Simulation summary

MgIn2Te4 in Ama2 by revTPSS (remark: doubtful: it includes the strain energy of another functional's geometry) => formation enthalpy -0.45 eV/atom
Ag3TaSSe3 in No. 160, +2% biaxial (11-20) strain at constant perpendicular cell length by GGA-PBEsol => electron effective mass 0.42 m_e
ZnTe in No. 87 by r2SCAN meta-GGA => cell volume per atom 34.0 Å³/atom; vs measured: ZnTe (F-43m): volume 28.22 Å³/atom (diffraction)
TlMgSbBr6 in No. 149 by DD-RSH-CAM => calculated band gap 4.15 eV
CaLa2O4 in No. 227 by TPSS => orientationally averaged effective hole mass (harmonic average) 2.374 m_e
BaTiPb2O6 in No. 216 by revPBE0 => calculated direct band gap 3.985 eV
BeAs2 in No. 15, -1.6% equibiaxial strain in (001) by LAK => orientationally averaged effective hole mass (harmonic average) 0.219 m_e
TaPt4S7Se3 in No. 156 by HSE06+D3(BJ) => average DOS within approximately ±0.4 eV of the Fermi level 0.116 states/eV per atom